DFT results

Formula & Space group & experiment & Theory & Result \\
\hline
Co₂HfV₂ & I4/mmm, #139 & - & GGA-PBEsol & density 9.370 g/cm³; mean distance to the nearest neighbour 2.395 Å; lattice constant a 3.797 Å; lattice constant c 9.793 Å; mean distance from the V site to its 5 nearest neighbours 2.296 Å \\
AlIn₂N₃ & P3̄m1, #164 & - & GGA-PBE & density 7.193 g/cm³; mean distance to the nearest neighbour 2.222 Å; lattice constant a 3.179 Å; lattice constant c 7.877 Å; mean distance from the In site to its 6 nearest neighbours 2.320 Å \\
SeICl & R3̄, #148 & - & GGA-PBEsol & density 3.351 g/cm³; mean distance to the nearest neighbour 2.595 Å; lattice constant a 17.81 Å; lattice constant c 7.833 Å; mean distance from the Se site to its first shell of neighbours 2.708 Å \\
Ag₂Cu₂In₃Sn & Pmm2, #25 & - & GGA-PBE & density 8.255 g/cm³; mean distance to the nearest neighbour 2.736 Å; lattice constant a 3.591 Å; lattice constant b 4.332 Å; lattice constant c 10.42 Å; mean distance from the Ag site to its 9 nearest neighbours 2.963 Å \\
zinc-blende cadmium(II) sulfide & - & density = 4.82 g/cm³ (cubic), a = 5.81 Å (zincblende, 298 K) & GGA-PBE & density 4.605 g/cm³; mean distance to the nearest neighbour 2.567 Å; lattice constant a 5.929 Å; mean distance from the S site to its 4 nearest neighbours 2.567 Å \\
CoIr₂Si₆ & P3̄m1, #164 & - & GGA-PBEsol & density 7.867 g/cm³; mean distance to the nearest neighbour 2.363 Å; lattice constant a 3.919 Å; lattice constant c 9.708 Å; mean distance from the Ir site to its 8 nearest neighbours 2.447 Å \\
AuCuHgI₄ & P222, #16 & - & GGA-PBE & density 6.124 g/cm³; mean distance to the nearest neighbour 2.708 Å; lattice constant a 6.257 Å; lattice constant b 6.441 Å; lattice constant c 6.519 Å; mean distance from the Au site to its 4 nearest neighbours 2.837 Å \\
RbHg2BO3F2 & R32 & - & GGA-PBE & density 4.851 g/cm³; mean distance to the nearest neighbour 1.928 Å; lattice constant a 5.252 Å; lattice constant c 25.08 Å; mean distance from the Hg site to its 4 nearest neighbours 2.241 Å \\
NaO₃I & P2₁3, #198 & NaO3I (orthorhombic, Pnma): density = 4.277 g/cm³ & GGA-PBEsol & density 4.219 g/cm³; mean distance to the nearest neighbour 1.949 Å; lattice constant a 6.779 Å; mean distance from the I site to its 3 nearest neighbours 1.833 Å \\
C40 vanadium disilicide & P6₂22, #180 & density = 4.7 g/cm³ (hexagonal), a = 4.571, c = 6.372 Å & GGA-PBEsol & density 4.725 g/cm³; mean distance to the nearest neighbour 2.477 Å; lattice constant a 4.538 Å; lattice constant c 6.332 Å; mean distance from the V site to its 10 nearest neighbours 2.569 Å \\
PbSi3 & P3m1 & - & GGA-PBE & density 4.842 g/cm³; mean distance to the nearest neighbour 2.453 Å; lattice constant a 4.099 Å; lattice constant c 6.868 Å; mean distance from the Pb site to its 4 nearest neighbours 2.634 Å \\
ZrMo₃N₄ & C2/m, #12 & - & GGA-PBEsol & density 8.649 g/cm³; mean distance to the nearest neighbour 2.094 Å; lattice constant a 10.25 Å; lattice constant b 2.997 Å; lattice constant c 5.564 Å; β of the conventional cell 102.2 ° \\
cubic germanium(II) sulfide & Fm3̄m, #225 & GeS (amorphous): density = 3.31 g/cm³ (red-brown form, specific gravity) & r²SCAN & density 4.447 g/cm³; mean distance to the nearest neighbour 2.694 Å; lattice constant a 5.388 Å; mean distance from the S site to its 6 nearest neighbours 2.694 Å \\
Ru2Pd5Ge2Si2 & P3m1 & - & GGA-PBEsol & density 9.469 g/cm³; mean distance to the nearest neighbour 2.478 Å; lattice constant a 4.112 Å; lattice constant c 11.20 Å; mean distance from the Pd site to its first shell of neighbours 2.766 Å \\
Mn₂PBr & R3̄m, #166 & - & GGA-PBE & density 4.867 g/cm³; mean distance to the nearest neighbour 2.547 Å; lattice constant a 3.749 Å; lattice constant c 18.56 Å; mean distance from the Br site to its 6 nearest neighbours 2.984 Å \\
KBi2 & Fd-3m & a = 9.523 Å (powder XRD of crushed flux-grown crystals) & GGA-PBEsol & density 7.194 g/cm³; mean distance to the nearest neighbour 3.533 Å; lattice constant a 9.450 Å; mean distance from the K site to its 16 nearest neighbours 3.961 Å \\
1T-SnSSe & - & - & PBE+D3(BJ) & density 5.291 g/cm³; mean distance to the nearest neighbour 2.643 Å; lattice constant a 3.754 Å; lattice constant c 5.909 Å; mean distance from the Sn site to its 6 nearest neighbours 2.657 Å \\
HfVO₄ & Pmn2₁, #31 & - & GGA-PBEsol & density 6.485 g/cm³; mean distance to the nearest neighbour 1.902 Å; lattice constant a 3.899 Å; lattice constant b 3.873 Å; lattice constant c 9.952 Å \\
Li₂ZrWO₆ & P4/m, #83 & - & GGA-PBEsol & density 5.503 g/cm³; mean distance to the nearest neighbour 2.020 Å; lattice constant a 5.423 Å; lattice constant c 3.950 Å; mean distance from the Zr site to its 6 nearest neighbours 2.063 Å \\
LaNi2ZnSi & I4mm & - & GGA-PBE & density 6.781 g/cm³; mean distance to the nearest neighbour 2.491 Å; lattice constant a 4.213 Å; lattice constant c 9.648 Å; mean distance from the Zn site to its 5 nearest neighbours 2.490 Å \\
TaNb₃Sb₄ & C2, #5 & - & GGA-PBEsol & density 9.489 g/cm³; mean distance to the nearest neighbour 2.774 Å; lattice constant a 5.240 Å; lattice constant b 12.07 Å; lattice constant c 5.240 Å; β of the conventional cell 90.26 ° \\
Al₂PCl & P6̄m2, #187 & - & rev-vdW-DF2 & density 1.671 g/cm³; mean distance to the nearest neighbour 2.477 Å; lattice constant a 3.884 Å; lattice constant c 18.31 Å; mean distance from the Al site to its 3 nearest neighbours 2.477 Å \\
KYS₂ & R3̄m, #166 & a = 4.022, c = 21.85 Å (α-NaFeO2 type) & GGA-PBE & density 3.047 g/cm³; mean distance to the nearest neighbour 2.880 Å; lattice constant a 4.051 Å; lattice constant c 22.10 Å; mean distance from the Y site to its 6 nearest neighbours 2.770 Å \\
Y3GaO6 & R3 & - & GGA-PBE & density 5.346 g/cm³; mean distance to the nearest neighbour 2.116 Å; lattice constant a 5.627 Å; lattice constant c 14.70 Å; mean distance from the Y site to its 6 nearest neighbours 2.296 Å \\